DFT results

r2SCAN+D3(BJ) gives P2AsSe2 in C2/m an energy of formation of 0.1 eV/atom.
r²SCAN gives Ag2TiN2 in P-3m1 an energy of formation of -0.3 eV/atom.
r²SCAN gives Ti15Al6Bi2As in Fmmm an energy of formation of -0.4 eV/atom.
r²SCAN gives KS in P-62m an energy of formation of -1.1 eV/atom. Experiment gives it a formation enthalpy of -432 kJ/mol for K2S2 (powder, 298.15 K, National Bureau of Standards selected value from evaluated thermochemical measurements).
GGA-PBEsol predicts that Mg7CuO8 in P4/mmm has an energy of formation of -2.5 eV/atom.
PET-OMat-S (machine-learned potential) gives MgPtNiIn in F-43m an energy of formation of -0.4 eV/atom.
MACE-MPA-0 (machine-learned potential) gives Ta3MoW2C3 in P3m1 an energy of formation of -0.4 eV/atom.
SevenNet-l3i5 (machine-learned potential) gives Hf2Co3Fe in R-3m an energy of formation of -0.4 eV/atom.